Crystal  Symmetry  Functional  Result  experimental value
Na₅U₂Cl₁₂  P1̄  r2SCAN+U  magnetisation 0.12 T; spin polarisation at Fermi level 100 %  -
Li3ScNp2Se6  C2/m  r²SCAN  magnetisation 0.33 T  -
Ca₂LaAg  P4mm  r²SCAN  magnetisation 0.061 T; spin polarisation at Fermi level -5 %  -
La₂Y₃Ge₄  P2₁/c  r²SCAN  magnetisation 0.020 T; spin polarisation at Fermi level -31 %  -
CsCaNpCl6  P-31c  r2SCAN+rVV10  magnetisation 0.14 T  -
LiCeI₃  P2₁/m  r2SCAN+U  magnetisation 0.12 T  -
TaNi14In  P4/mmm  r²SCAN  magnetisation 0.42 T; spin polarisation at Fermi level -76 %  -
Pb2InNpCl8  P2/m  r2SCAN+U  magnetisation 0.12 T  -
Ti3Ta2Co2  C2/m  r²SCAN  magnetisation 0.060 T; spin polarisation at Fermi level -2 %  -
FeRh₂B  Pnma  r²SCAN  magnetisation 1.05 T; spin polarisation at Fermi level -45 %  -
CrV₂O₇  Pa3̄  r2SCAN+U  magnetisation 0.16 T  -
tetragonal perovskite SrRuO₃  I4/mcm  r²SCAN  magnetisation 0.39 T; spin polarisation at Fermi level -94 %  SrRuO3 (Pnma): saturation magnetisation = 0.2 T
NaTl₂CrBr₆  P2₁/c  r2SCAN+U+rVV10  magnetisation 0.12 T  -
BaSr₂Ca₄  P3m1  r²SCAN  magnetisation 0.001 T; spin polarisation at Fermi level -17 %  -
KTlMnF₆  P3̄1c  r2SCAN+U  magnetisation 0.37 T  -
TiRhPtSn  I4̄m2  r²SCAN  magnetisation 0.16 T; spin polarisation at Fermi level 24 %  -
Ti₃Mn₂Rh  P4/mmm  r²SCAN  magnetisation 0.092 T; spin polarisation at Fermi level -64 %  -
Sn2VI6  C2/m  r2SCAN+U+rVV10  magnetisation 0.10 T  -
Ba6In2N  Fm-3m  r²SCAN  magnetisation 0.091 T; spin polarisation at Fermi level -59 %  -
CaMn₃Ga₄O₁₂  Im3̄  r2SCAN+U  magnetisation 0.64 T; spin polarisation at Fermi level 100 %  -
Co₅Pt  Amm2  r²SCAN  magnetisation 1.60 T; spin polarisation at Fermi level -66 %  -
TiNb₂Te₄Se₂  R3m  r2SCAN+rVV10  magnetisation 0.083 T; spin polarisation at Fermi level -41 %  -
tetrataenite (FeNi)  -  r²SCAN  magnetisation 1.84 T; spin polarisation at Fermi level -55 %  FeNi (Fm-3m): saturation magnetisation = 1.596 T (298 K)
FrCrV₂O₇  P2/c  r2SCAN+U  magnetisation 0.23 T  -
Rb2UBr4Cl2  C2/m  r2SCAN+U  magnetisation 0.074 T  -
CePdIn₂  Cmcm  r²SCAN  magnetisation 0.16 T; spin polarisation at Fermi level -1 %  saturation moment per atom = 0.4 μB (powder, 4.2 K, Faraday balance)
CsFeMoF6  Imma  r2SCAN+U  magnetisation 0.22 T  -
La₆PdAu₂N  P2₁/c  r²SCAN  magnetisation 0.020 T; spin polarisation at Fermi level -6 %  -
PuBrCl₂  Cc  r2SCAN+U  magnetisation 0.42 T  -
Na₂AmS₃  C2/m  r²SCAN  magnetisation 0.42 T; spin polarisation at Fermi level 100 %  -
GaAl₂CrS₆  C2/c  r²SCAN  magnetisation 0.18 T  -
Ti₃CrCo₂  P4/mmm  r²SCAN  magnetisation 0.023 T; spin polarisation at Fermi level 70 %  -